In substituting for Ge in Hf2TiGeO8 [Cmmm] (1 in 4) was studied in HSE06 (remark: doubtful: a missing or small moment may come from starting with too little spin, or none), where its theoretical widest gap near the Fermi level equals 3.217 eV and its theoretical gap between filled and empty levels equals 0.000 eV. Within N12-SX, substitutional Se on the Cl site (SeCl) (18-fold site) in Ba7F12Cl2 [P-6] (sublattice concentration 1/4) is found to have a theoretical widest gap near the Fermi level of 4.449 eV, a theoretical gap between filled and empty levels of 1.407 eV, a net spin moment of the cell of 1 μB and a largest spin moment on one atom of 0.535 μB. Within HSE06, Al6P3AsSb2 [Pm] is found to have a theoretical widest gap near the Fermi level of 1.373 eV and a theoretical gap between filled and empty levels of 1.373 eV. Cd3S2Se [R3] was studied in PBE0, where its theoretical widest gap near the Fermi level equals 2.578 eV and its theoretical gap between filled and empty levels equals 2.578 eV. Experiment gives undoped CdTiO3 (phase not stated) a band gap of 2.8 eV. Substitutional Zn on the Cd site (ZnCd) (site 1 of 2) in CdTiO3 [Pmc21] (sublattice concentration 1/8) was studied in HSE06, where its theoretical widest gap near the Fermi level equals 3.907 eV and its theoretical gap between filled and empty levels equals 3.907 eV. Substitutional Sb on the Ag site (SbAg) (site 1 of 2) in Ag3AsS4 [Pmn21] (sublattice concentration 1/12) was studied in evGW0@r²SCAN, where its theoretical widest gap near the Fermi level equals 1.933 eV and its theoretical gap between filled and empty levels equals 1.933 eV. In2Ga5P6As [P1] was studied in SCAN+rVV10, where its theoretical widest gap near the Fermi level equals 1.290 eV and its theoretical gap between filled and empty levels equals 1.290 eV. Experimentally, undoped CuInTe2 (I-42d) has a band gap of 0.95 eV. Mg substituting for Cu in CuInTe2 [Pmn21] (1 in 8) was studied in HSE06, where its theoretical widest gap near the Fermi level equals 0.397 eV and its theoretical gap between filled and empty levels equals 0.000 eV. Within r2SCAN, Na2AcYSe4 [P2/m] is found to have a theoretical widest gap near the Fermi level of 2.488 eV and a theoretical gap between filled and empty levels of 2.488 eV. In substituting for Cd in Rb2CdZnF6 [Fm-3m] (1 in 4) was studied in HSE06, where its theoretical widest gap near the Fermi level equals 4.103 eV, its theoretical gap between filled and empty levels equals 0.654 eV, its net spin moment of the cell equals 1 μB and its largest spin moment on one atom equals 0.479 μB. Cs2SeF4Cl2 [I4/m] was studied in PBE0, where its theoretical widest gap near the Fermi level equals 4.685 eV and its theoretical gap between filled and empty levels equals 4.685 eV. Substitutional Pb on the Ga site (PbGa) (site 3 of 7) in Ga7P2As4Sb [R3m] (sublattice concentration 1/21) was studied in HISS, where its theoretical widest gap near the Fermi level equals 0.206 eV, its theoretical gap between filled and empty levels equals 0.000 eV and its largest spin moment on one atom equals 0.116 μB. KGeTaS5 [P-1] was studied in PBEsol, where its theoretical widest gap near the Fermi level equals 0.672 eV and its theoretical gap between filled and empty levels equals 0.672 eV. When Pb3O4 (red lead, P42/mbc) is measured, the band gap is 2.25 eV. Within SCAN+rVV10, Pb3O4 [Pbam] is found to have a theoretical widest gap near the Fermi level of 1.168 eV and a theoretical gap between filled and empty levels of 1.168 eV. Within r2SCAN, substitutional As on the Ge site (AsGe) in Sr3GeO [Imma] (sublattice concentration 1/8) (remark: doubtful) is found to have a theoretical widest gap near the Fermi level of 0.441 eV. Substitutional Ca on the K site (CaK) in beta1-K2UF6 (25% Ca doping) was studied in PBEsol+SOC (remark: doubtful: the moment doesn't fit the electron count, so bands are partly filled on this k-mesh), where its theoretical widest gap near the Fermi level equals 4.781 eV and its theoretical gap between filled and empty levels equals 0.000 eV. A neutral Cl-site vacancy (VCl) (site 1 of 3) in MoOCl3 [C2] (supercell size: 30 atoms) was studied in SCAN0 (remark: doubtful: the cell may not be fully relaxed), where its theoretical widest gap near the Fermi level equals 1.227 eV, its theoretical gap between filled and empty levels equals 1.227 eV and its largest spin moment on one atom equals 1.512 μB. Zn substituting for Ga in Ba3Ga3Si2TaO14 [P321] (1 in 6) was studied in HISS, where its theoretical widest gap near the Fermi level equals 4.945 eV, its theoretical gap between filled and empty levels equals 0.403 eV, its net spin moment of the cell equals 1 μB and its largest spin moment on one atom equals 0.382 μB. When undoped HfO2 (phase not stated) is measured, the band gap is 5.9 eV. W substituting for Hf in HfO2 [P42/nmc] (1 in 16) was studied in DSH, where its theoretical widest gap near the Fermi level equals 4.334 eV, its theoretical gap between filled and empty levels equals 4.334 eV, its net spin moment of the cell equals 2 μB and its largest spin moment on one atom equals 1.177 μB. As measured, HfS2 (P-3m1) has a band gap of 1.7 eV. Within r²SCAN50, 1T-HfS2 is found to have a theoretical widest gap near the Fermi level of 4.262 eV and a theoretical gap between filled and empty levels of 4.262 eV. Within HISS, Sr2FeAuO6 [R-3] (remark: not the ground state) is found to have a theoretical widest gap near the Fermi level of 1.986 eV, a theoretical gap between filled and empty levels of 1.986 eV and a largest spin moment on one atom of 4.163 μB. As measured, undoped InSe (P63/mmc) has a band gap of 1.34 eV (12 K, photoluminescence). Within mBEEF, substitutional Ir on the Se site (IrSe) in β-InSe [P63/mmc] (sublattice concentration 1/16) is found to have a theoretical widest gap near the Fermi level of 0.522 eV and a theoretical gap between filled and empty levels of 0.000 eV. Substitutional Sb on the Si site (SbSi) in SnGe3Si2N8 [R-3m] (sublattice concentration 1/4) was studied in r2SCAN, where its theoretical widest gap near the Fermi level equals 1.008 eV and its theoretical gap between filled and empty levels equals 0.000 eV. Experimentally, undoped Cu2ZnSiSe4 (wurtz-stannite, Pmn21) has a band gap of 2.2 eV (indirect, E parallel to c, extrapolated to 0 K). Substitutional Fe on the Cu site (FeCu) in Cu2ZnSiSe4 [Pmn21] (sublattice concentration 1/8) was studied in r²SCAN0 (remark: doubtful), where its theoretical widest gap near the Fermi level equals 1.919 eV.